{"compound": "Mg2ZnO3", "space_group": "P3m1, no. 156", "system": "ordered, space group P3m1, 17% unlike pairs", "method": "DFT (r2SCAN)", "formation energy [eV/atom]": -2.5}
{"compound": "19H-silicon carbide", "space_group": "P3m1, no. 156", "system": "biaxially strained by +1.5% in the (0001) plane", "experiment": "unstrained SiC (P3m1): volume = 10.34 Å³/atom (diffraction)", "method": "DFT (PBE)", "volume [Å³/atom]": 11}
{"compound": "CdMgO2", "space_group": "R-3m, no. 166", "method": "DFT (r2SCAN)", "mean electron effective mass [m_e]": 0.25}
{"compound": "AgScOS", "space_group": "P3m1, no. 156", "method": "MACE-MPA-0 (machine-learned potential)", "lowest optical phonon at the zone centre (negative if imaginary) [cm⁻¹]": 52.74}
{"compound": "half-Heusler ScNiBi", "method": "SevenNet-0 (machine-learned potential)", "lowest optical phonon at the zone centre (negative if imaginary) [cm⁻¹]": 139.2}
{"compound": "BaMo2As2", "space_group": "I4/mmm, no. 139", "method": "DFT (PBE)", "remark": "doubtful: the cell is unstable against strain in DFT", "elastic constant C11 [GPa]": 95.82, "elastic constant C12 [GPa]": 118.9, "elastic constant C13 [GPa]": 54.51, "elastic constant C33 [GPa]": 116.1, "elastic constant C44 [GPa]": 31.43}
{"compound": "Mg2CuZnO4", "space_group": "P4mm, no. 99", "method": "MACE-MPA-0 (machine-learned potential)", "volume [Å³/atom]": 10}
{"compound": "BC8 silicon", "experiment": "Si (Fd-3m): shear modulus = 65 GPa, longitudinal speed of sound = 9101 m/s, or 9.101 km/s; Si (amorphous): Knoop hardness = 1183 kgf/mm², or 11.6 GPa; Si (cubic, Fd-3m): Poisson's ratio = 0.28; Si (diamond, Fd-3m): Young's modulus = 169 GPa (298 K, in the (111) plane)", "method": "DFT (r2SCAN)", "shear modulus (Hill average) [GPa]": 76.12, "Young's modulus (Hill average) [GPa]": 179.1, "energy relative to the C2/m structure [meV/atom]": 104.1, "Poisson's ratio (Hill average)": 0.176, "Vickers hardness (empirical estimate) [GPa]": 11.49, "longitudinal speed of sound in a polycrystal [km/s]": 8.748}
{"compound": "In5Al2N7", "space_group": "C2", "system": "+0.8% biaxial strain in the (001) plane", "method": "rev-vdW-DF2", "hole mass (harmonic mean over directions) [m_e]": 0.205}
{"compound": "Eu2Zn2In", "space_group": "P4/mbm, no. 127", "method": "PBE+U", "formation energy [eV/atom]": -0.3}
{"compound": "Sc3GaAl4O12", "space_group": "R3, no. 146", "method": "DFT (LDA)", "calculated smallest direct gap [eV]": 4.564}
{"compound": "magnesium germanium nitride", "space_group": "P3m1, no. 156", "system": "biaxially strained by +1% in the (0001) plane", "method": "DFT (PBEsol)", "strain normal to the (0001) plane [%]": -0.487}
{"compound": "Pb2ZrSnO6", "space_group": "I4/m, no. 87", "system": "pressure: 16 GPa", "method": "DFT (PBEsol)", "lattice constant a [Å]": 5.570, "lattice constant c [Å]": 8.136, "density [g/cm³]": 9.478, "mean distance to the nearest neighbour [Å]": 2.120, "shortest distance from O to its first shell of neighbours [Å]": 2.008, "longest distance from O to its first shell of neighbours [Å]": 2.044}
{"compound": "In2AlSb3", "space_group": "I-4m2, no. 119", "method": "DFT (LDA)", "formation energy [eV/atom]": -0.1}
{"compound": "Ga5AlN6", "space_group": "P31m, no. 157", "system": "biaxially strained by -0.75% in the (0001) plane", "method": "DFT (PBE)", "static dielectric constant": 10}
{"compound": "Li7Mg", "space_group": "P-6m2, no. 187", "system": "biaxially strained by +1.6% in the (0001) plane", "method": "DFT (LDA)", "density of states within about 0.2 eV of the Fermi level [states/eV per atom]": 0.489}
{"compound": "bismuth chromite", "space_group": "P4mm, no. 99", "experiment": "BiCrO3 (C2/c): saturation moment per atom = 0.01 μB (in a saturating field, approximate weak net moment of antiferromagnet, below 120 K)", "method": "DFT (PBEsol)", "remark": "not the ground state", "net magnetic moment [μB/atom]": 0.6}
{"compound": "Mn2Fe2PtNi5", "space_group": "P4mm", "method": "DFT (PBE)", "density of states within about 0.2 eV of the Fermi level [states/eV per atom]": 1.015, "spin polarisation near the Fermi level [%]": -41.86, "largest spin moment on one atom [μB]": 3.344}
{"compound": "WMoSe4", "space_group": "P21/m", "system": "-1.2% uniaxial strain along [100]", "method": "PBE+D3(BJ)", "longest distance from Mo to its first shell of neighbours [Å]": 2.783, "mean transverse strain [%]": 0.328}
{"compound": "NbW", "space_group": "Pm-3m", "method": "DFT (PBEsol)", "formation energy [eV/atom]": 0.0}
{"compound": "cubic cesium lead trichloride", "system": "pressure: 2 GPa", "method": "PBE+D3(BJ)", "mean electron effective mass [m_e]": 0.24}
{"compound": "lanthanum tantalate", "space_group": "P-4m2, no. 115", "method": "GW (G0W0 from PBE)", "calculated smallest direct gap [eV]": 3.838}
{"compound": "CaCdFe4O8", "space_group": "R3m", "method": "PBE+U", "net magnetic moment [μB/atom]": 0.7}
{"compound": "TaNbCN", "space_group": "P3m1, no. 156", "method": "DFT (PBEsol)", "formation energy [eV/atom]": -0.8}
{"compound": "Ba2CaHf3O9", "space_group": "P4/mmm, no. 123", "method": "MACE-MPA-0 (machine-learned potential)", "shear modulus (Hill average) [GPa]": 89.07, "Young's modulus (Hill average) [GPa]": 225.9, "elastic constant C11 [GPa]": 313.0, "elastic constant C12 [GPa]": 91.73, "elastic constant C13 [GPa]": 85.03, "elastic constant C33 [GPa]": 313.3}
{"compound": "ScTi6V", "space_group": "P-6m2, no. 187", "method": "DFT (PBEsol)", "formation energy [eV/atom]": 0.1}
{"compound": "strontium peroxide", "space_group": "I4/mmm, no. 139", "method": "hybrid DFT (HSE06)", "calculated band gap [eV]": 4.7}
{"compound": "lead scandium niobate", "space_group": "P4/mmm, no. 123", "experiment": "Pb2ScNbO6 (alloy, Pm-3m): band gap = 3.2 eV (optical absorption edge)", "method": "DFT (LDA)", "calculated band gap [eV]": 1.4}
{"compound": "arsenopyrite (iron sulfarsenide)", "system": "+6.75% [100]/[010] shear strain", "experiment": "unstrained FeAsS (P21/c): band gap = 0.78 eV", "method": "GW (G0W0 from PBE)", "calculated smallest direct gap [eV]": 1.054}
{"compound": "RuPtS4", "space_group": "Cmmm, no. 65", "method": "PET-OMat-S (machine-learned potential)", "volume [Å³/atom]": 18}
{"compound": "WSSe", "system": "sheet", "method": "DFT (r2SCAN)", "calculated band gap [eV]": 1.8}
{"compound": "Ge2Sc2Te5", "space_group": "P-3m1", "system": "+1% biaxial strain in the (0001) plane", "method": "hybrid DFT (HSE06)", "calculated band gap [eV]": 1.1}